First-principles data

FePd6Zn5 (C2/m), (100) surface, 19.6 Å film | HSE06 | calculated band gap 0.00 eV
IrRh6Co7 (P3m1) | HISS (remark: doubtful: the cell isn't fully relaxed) | density of states within about 0.4 eV of the Fermi level 0.404 states/eV per atom | spin polarisation near the Fermi level -33.08 % | largest spin moment on one atom 2.500 μB
Zr2Sn3S5Se5 (Cm, no. 8), freestanding sheet, 2-layer slab | HSE06+D3(BJ) | calculated band gap 0.78 eV
InGa3BNP4 (Cm, no. 8) | PET-MAD-S 1.6 (machine-learned potential) | transverse speed of sound in a polycrystal 3.606 km/s | elastic Debye temperature 460.5 K
YInO3 (Pnma), Ga substituting for In, 25% Ga | HSE06 | calculated widest gap near the Fermi level 4.454 eV | calculated gap between filled and empty levels 4.454 eV; vs lab value: undoped YInO3 (P63cm): band gap = 3.8 eV (powder, diffuse reflectance edge)
Nb5GaSb2 (C2/c, no. 15) | SG4 | density of states within about 0.4 eV of the Fermi level 0.578 states/eV per atom
Y2FeC2 (C2/m) | MACE-MPA-0 (machine-learned potential) | shear modulus (Hill average) 52.36 GPa | Young's modulus (Hill average) 135.2 GPa | Poisson's ratio (Hill average) 0.291 | longitudinal speed of sound in a polycrystal 5.693 km/s | transverse speed of sound in a polycrystal 3.090 km/s | elastic Debye temperature 410.7 K
Ac2Cd2AsPO2 (Imma, no. 74) | SevenNet-0 (machine-learned potential) | shear modulus (Hill average) 29.87 GPa | Young's modulus (Hill average) 79.11 GPa | highest zone-centre vibration of the computed cell 487.0 cm⁻¹ | energy of mixing from AcCdPO and AcCdAsO in the P4/nmm structure 2.815 meV/atom | Poisson's ratio (Hill average) 0.324 | longitudinal speed of sound in a polycrystal 3.854 km/s